Calculated properties

Pb4Sn4Te5Se3 (Cm) was studied in rev-vdW-DF2, where its average volume per atom equals 31.3 Å3/atom.
Within AM05, a Ti-for-vanadium substitution (Ti_V) in cubic zirconium vanadate (Pa-3) (1 out of 8) is found to have a calculated largest energy gap near the Fermi level of 2.331 eV and a calculated electronic gap between occupied and empty levels of 0.000 eV. Measurements on undoped ZrV2O7 (Pa-3) find an optical gap of 2.05 eV (ceramic, 298 K, UV-vis absorption).
hexagonal niobium telluride Nb3Te4 (P63/m) was studied in r2SCAN+D3(BJ), where its D(E) averaged from about 0.4 eV below to about 0.4 eV above EF equals 0.412 states/eV per atom.
The (100) surface of SrAgGe3 (I4mm) (6.8 Å film) was studied in r2SCAN, where its mean nearest-neighbour distance equals 2.771 Å, its z_max − z_min of the slab's atomic positions equals 4.627 Å and its minimum atomic pair distance r_min equals 2.601 Å.
Nb substituting for Mo in W3Mo (C2/m) (1 in 8) was studied in HSE06, where its substitution energy E_sub equals -0.41 eV.
Within vdW-DF2, a neutral Si vacancy (VSi) in tetragonal scandium zirconium silicide ScZrSi (P4/nmm) (24-atom supercell, elemental reference states) (remark: doubtful: it includes the strain energy of another functional's geometry) is found to have a ΔEf of 2.75 eV.
Within PBEsol+SOC, a Cu-for-Zn substitution (CuZn) in cubic intermetallic UNi4Zn (F-43m) (1 out of 4) is found to have a D(E) averaged from about 0.4 eV below to about 0.4 eV above EF of 1.223 states/eV per atom.
A neutral La-on-Pt antisite (LaPt) (site 1 of 2) in orthorhombic intermetallic La5Pt2Sn (Fmmm) (32-atom host supercell) was studied in HSE06, where its D(E) averaged from about 0.4 eV below to about 0.4 eV above EF equals 0.796 states/eV per atom.
AuBe5-type UPt5 was studied in PBEsol (remark: doubtful), where its D(E) averaged from about 0.4 eV below to about 0.4 eV above EF equals 1.491 states/eV per atom, its maximum local spin moment equals 0.000 Bohr magnetons and its spin polarization around the Fermi energy equals 47.53 %.
A thin (100)-oriented layer of intermetallic LaTi2Ga4 (thickness ≈ 14 Å, indices referred to the ordered cell, Al substituted for the outermost Ga) was studied in PBEsol, where its mean nearest-neighbour distance equals 2.705 Å, its z_max − z_min of the atomic positions equals 12.88 Å and its nearest-neighbour distance from a substitution site to the rest of the slab equals 2.662 Å.
Within PBEsol, monoclinic Sn5Se5S (C2/m) is found to have a D(E) averaged from about 0.4 eV below to about 0.4 eV above EF of 0.409 states/eV per atom, a polycrystalline shear modulus in the Voigt-Reuss-Hill approximation of 20.92 GPa, a Young's modulus (Voigt–Reuss–Hill average) of 54.88 GPa, a Voigt-Reuss-Hill Poisson ratio ν_VRH of 0.311, a speed of sound (longitudinal, polycrystalline) of 3.603 km s⁻¹ and a speed of sound (shear waves, polycrystal) of 1.885 km s⁻¹.
Within LAK, orthorhombic Zr3HfTi2Ge2P (Amm2) (remark: doubtful: it includes the strain energy of another functional's geometry) is found to have a ΔH_mix relative to Zr3Ti3Ge2P (P-62m) and Zr3Hf3Ge2P (P-62m) of 8.955 meV/atom.
Within r2SCAN, the (100) surface of TmVO4 (I41/amd) (3.5 Å film) (remark: doubtful: it includes the strain energy of another functional's geometry) is found to have a specific surface energy of 0.72 J/m^2.
tetragonal hafnium arsenide Hf2As (I4/mmm) was studied in SG4, where its D(E) averaged from about 0.4 eV below to about 0.4 eV above EF equals 0.544 states/eV per atom.
A Mg-for-Au substitution (MgAu) in fischesserite Ag3AuSe2 (1 out of 4) was studied in mBEEF, where its calculated largest energy gap near the Fermi level equals 0.206 eV and its calculated electronic gap between occupied and empty levels equals 0.000 eV. In experiments on undoped Ag3AuSe2 (I4132), the band gap is 0.9 eV (powder, diffuse reflectance).
Within HSE06, neutral interstitial O (O_i) in scheelite-type yttrium orthovanadate (24-atom host supercell) is found to have a calculated largest energy gap near the Fermi level of 4.019 eV and a calculated electronic gap between occupied and empty levels of 4.019 eV. When undoped YVO4 (zircon, I41/amd) is measured, the band gap is 3.8 eV (single crystal, optical absorption and reflectance).
Within r2SCAN, a neutral Fe vacancy (VFe) in tetragonal intermetallic Fe2CoAl4 (I4/mmm) (28-atom host supercell) (remark: doubtful: the average over energy may be far from the value at the Fermi level itself, and can even change the other way) is found to have a D(E) averaged from about 0.4 eV below to about 0.4 eV above EF of 0.673 states/eV per atom.
Within TM, trigonal intermetallic AgPdAl3 (P3m1) (remark: doubtful: it includes the strain energy of another functional's geometry) is found to have a ΔH_mix relative to Ag2Al3 (P-3m1) and Pd2Al3 (P-3m1) of -39.82 meV/atom.
The (100) surface of Pb4S2SeTe (C2/m) (7.0 Å film) was studied in HSE06@PBE, where its calculated Eg^dir equals 1.010 eV.
monoclinic lanthanum silver silicide La2AgSi2 (C2/m) was studied in PBEsol, where its E_f equals -0.65 eV atom⁻¹.
Within PBEsol, a trigonal scandium zirconium nitride ScZr2N3(10-10) slab (P-3m1) (5.5 Å slab) is found to have a calculated bandgap energy of 0.00 eV.
Within PET-OMAD-S (machine-learned potential), an As-for-Si substitution (AsSi) (next to 3 Co and 1 Ni) in rhombohedral tantalum cobalt nickel silicide TaCoNiSi3 (R3m) (1 out of 12) is found to have a substitution energy E_sub of 0.85 eV.
Within r2SCAN+D3(BJ)-ATM, Zr2Ti3Ge4 (P21/c) (remark: doubtful: it includes the strain energy of another functional's geometry) is found to have an E_f of -0.93 eV atom⁻¹.
Within HSE06, a neutral C vacancy (VC) (site 7 of 7) in monoclinic tantalum niobium titanium carbide Ta4Nb2TiC7 (Cm) (42-atom host supercell) is found to have a D(E) averaged from about 0.4 eV below to about 0.4 eV above EF of 0.288 states/eV per atom.
Within r2SCAN+D4, a free-standing 2D crystal of triclinic CuS2C2O6F6 (P-1) (2-layer) is found to have a cleaving energy of 0.13 J/m^2.
Na2ScO6I (R-3) was studied in MACE-MPA-0 (machine-learned potential), where its average volume per atom equals 12.2 Å3/atom.
A Sn-for-Al substitution (SnAl) (site 1 of 2) in trigonal scandium aluminum nitride ScAlN2 (P3m1) (1 out of 8) was studied in HSE06, where its calculated largest energy gap near the Fermi level equals 3.897 eV and its calculated electronic gap between occupied and empty levels equals 0.000 eV.
orthorhombic TiVCSi (Pmm2) was studied in vdW-DF2, where its D(E) averaged from about 0.4 eV below to about 0.4 eV above EF equals 0.655 states/eV per atom.
Within r2SCAN, a neutral P interstitial in In2GaP3 (P21) (24-atom cell) is found to have a largest host-atom relaxation distance of 0.748 Å.
a tetragonal intermetallic Ti4IrAu(110) slab (P4/mmm) (6.4 Å slab) was studied in LDA, where its WF equals 3.68 eV.
Within TM, the (100) surface of WPd3 (I4/mmm) (7.7 Å film) is found to have a calculated bandgap energy of 0.00 eV.
Within optB88-vdW, a monoclinic intermetallic Sr4RhAg(001) slab (C2/c) (11.5 Å slab) is found to have a D(E) averaged from about 0.2 eV below to about 0.2 eV above EF of 0.634 states/eV per atom.